First-principles data

Q: What does PET-MAD-S 1.6 (machine-learned potential) give for an Ag atom occupying a Ru lattice site in cubic Mo<sub>3</sub>Ru (space group Pm-3n, no. 223) (1 in every 8 substituted)?
A: The substitution energy E<sub>sub</sub> is 1.9 eV.

Task: estimate the r²SCAN result for Sr2YO3 (space group C2/m).
Answer: electronic DOS in a window of about ±0.4 eV centered on the Fermi energy 0.227 states/eV per atom

Task: estimate the HSE result for the (010) monoclinic NiGeP<sub>3</sub> surface (space group Cc, no. 9) (15.8 Å slab) (remark: doubtful: it includes the strain energy of another functional's geometry).
Answer: surface energy γ 0.7 J/m^2

Q: What does GGA-PBEsol give for a neutral Ti-site vacancy in orthorhombic Zr<sub>2</sub>TiSiO<sub>8</sub> (space group Cmm2, no. 35) (48-atom cell, μ<sub>i</sub> = μ<sub>i</sub>(pure element)) (remark: doubtful)?
A: The energy of formation is 14.1 eV.

Task: estimate the BEEF-vdW result for the (010) surface of Ca2AgGaN (space group P21/m) (5.4 Å film).
Answer: E<sub>vac</sub> − E<sub>F</sub> 3.2 eV

Task: estimate the r²SCAN result for a neutral Y-site vacancy (next to 6 S) in trigonal Y<sub>3</sub>SeS<sub>2</sub> (space group P-3m1, no. 164) (24-atom supercell).
Answer: electronic DOS in a window of about ±0.4 eV centered on the Fermi energy 0.399 states/eV per atom

Task: estimate the r²SCAN result for the (110) surface of Fr2TlRhF6 (space group Fm-3m) (6.5 Å film).
Answer: surface energy γ 0.3 J/m^2

Task: estimate the SOGGA11 result for rhombohedral Pd<sub>4</sub>Co<sub>3</sub>CuO<sub>8</sub> (space group R-3m, no. 166) (remark: doubtful: it includes the strain energy of another functional's geometry).
Answer: formation energy per atom -0.5 eV per atom

Task: estimate the vdW-DF2 result for Ti4InSiC2 (space group P-6m2).
Answer: calculated electronic band gap 0.0 eV

Q: What does GGA-PBEsol give for a neutral Sb-on-P antisite defect in rhombohedral B<sub>4</sub>PAs<sub>2</sub>Sb (space group R3m, no. 160) (32-atom cell, μ<sub>i</sub> = μ<sub>i</sub>(pure element))?
A: The energy of formation is 1.6 eV.

Q: What does HSEsol give for the (10-10) surface of FeCo3Ni8 (space group P-31m) (3.7 Å film) (remark: doubtful: the cells may be in different spin or electronic states, so their differences needn't come from the stated change)?
A: The E<sub>vac</sub> − E<sub>F</sub> is 4.3 eV.

Q: What does r²SCAN give for a Pd atom occupying a Pt lattice site in orthorhombic Pt<sub>2</sub>Cu<sub>5</sub>Ge (space group Pbam, no. 55) (1 in every 8 substituted)?
A: The electronic DOS in a window of about ±0.4 eV centered on the Fermi energy is 0.312 states/eV per atom.

Task: estimate the r2SCAN+SOC result for a Pb atom occupying a Ga lattice site in hexagonal CaRh<sub>3</sub>Ga<sub>2</sub> (space group P6/mmm, no. 191) (1 in every 12 substituted) (remark: doubtful: it includes the strain energy of another functional's geometry).
Answer: substitution energy E<sub>sub</sub> 1.6 eV

Q: What does r²SCAN give for the (010) surface of Ca2CoTeO6 (space group P21/c) (8.4 Å film)?
A: The maximum spin magnetic moment on a single atom is 2.750 μB.

Task: estimate the r2SCAN+SOC result for the (110) surface of Mg3La4Ge (space group P4/mmm) (13.9 Å film).
Answer: electronic DOS in a window of about ±0.2 eV centered on the Fermi energy 0.876 states/eV per atom

Task: estimate the GGA-PBEsol result for a neutral interstitial O atom in orthorhombic W<sub>5</sub>Mo<sub>3</sub> (space group Pmm2, no. 25) (32-site supercell, μ_W at the W-rich limit) (remark: doubtful: the cell isn't fully relaxed).
Answer: energy of formation 0.0 eV

Task: estimate the GGA-PBEsol result for a neutral Ge-on-Sc antisite in ScGe3 (space group Cmcm) (32-atom cell, Ge-rich).
Answer: energy of formation 1.8 eV

Q: What does r2SCAN+D3(BJ) give for a Pt atom occupying a Ta lattice site (site 1 of 2) in 6R-tantalum(IV) selenide (1 in every 8 substituted)?
A: The substitution energy E<sub>sub</sub> is 2.1 eV.

Q: What does r²SCAN give for tetragonal Ag<sub>6</sub>InSb (space group I4/mmm, no. 139)?
A: The cell volume per atom is 19 Å³ per atom.

Q: What does SevenNet-l3i5 (machine-learned potential) give for CrRh4 (space group I4/m) (remark: without LO-TO splitting)?
A: The highest-frequency Γ mode without LO–TO splitting is 217 cm-1.

Task: estimate the HSEsol result for the (100) surface of CaVAs2O8 (space group C2/m) (12.0 Å film).
Answer: maximum spin magnetic moment on a single atom 0.200 μB

Task: estimate the r2SCAN+SOC result for In substituting for Sc in BaScO3 (space group Pm-3m) (1 in 8).
Answer: electronic DOS in a window of about ±0.4 eV centered on the Fermi energy 0.951 states/eV per atom

Q: What does LAK give for a neutral In-site vacancy (site 4 of 5) in orthorhombic In<sub>5</sub>Ga<sub>2</sub>P<sub>5</sub>As<sub>2</sub> (space group Imm2, no. 44) (28-atom cell, μ<sub>i</sub> = μ<sub>i</sub>(pure element)) (remark: doubtful: it includes the strain energy of another functional's geometry)?
A: The energy of formation is 4.9 eV.

Q: What does r²SCAN give for the (11-20) trigonal ScHf<sub>3</sub>C<sub>2</sub>S<sub>2</sub> surface (space group P3m1, no. 156) (6.7 Å slab)?
A: The E<sub>vac</sub> − E<sub>F</sub> is 3.4 eV.

Task: estimate the HSE result for the (110) surface of KCuH2 (space group C2/m) (16.6 Å film).
Answer: electron affinity (EA) 1.2 eV

Q: What does HSE give for a Cd atom occupying a Ta lattice site in orthorhombic TaIrSi (space group Pnma, no. 62) (1 in every 8 substituted)?
A: The electronic DOS in a window of about ±0.4 eV centered on the Fermi energy is 0.239 states/eV per atom.

Q: What does GGA-PBEsol give for cubic CsRbLiCdF<sub>6</sub> (space group F-43m, no. 216) (remark: doubtful: the cell and its end members may not have kept one structure)?
A: The ΔH<sub>mix</sub> relative to Rb<sub>2</sub>LiCdF<sub>6</sub> (Fm-3m) and Cs<sub>2</sub>LiCdF<sub>6</sub> (Fm-3m) is 3.397 meV per atom.

Q: What does GGA-PBEsol give for a neutral Fe-site vacancy in cubic TiVFeCo (space group F-43m, no. 216) (32-atom cell, μ<sub>i</sub> = μ<sub>i</sub>(pure element))?
A: The energy of formation is 1.3 eV.

Q: What does GGA-PBEsol give for the (100) tetragonal WRhPtNi surface (space group I-4m2, no. 119) (5.7 Å slab)?
A: The surface energy γ is 3.1 J/m^2.

Task: estimate the r2SCAN+rVV10 result for the (110) cubic RhNiCuZn surface (space group F-43m, no. 216) (10.2 Å slab) (remark: doubtful: the cells may be in different spin or electronic states, so their differences needn't come from the stated change).
Answer: electronic DOS in a window of about ±0.2 eV centered on the Fermi energy 1.212 states/eV per atom

Task: estimate the rVV10 result for a sheet of MgBi2F12 (space group P-1) (1 layer).
Answer: formation energy per atom -2.2 eV per atom

Q: What does HSE give for β-lanthanum disulphide?
A: The cell volume per atom is 23 Å³ per atom.
In experiments on LaS2 (Pnma), the volume is 22.93 Å³/atom (diffraction).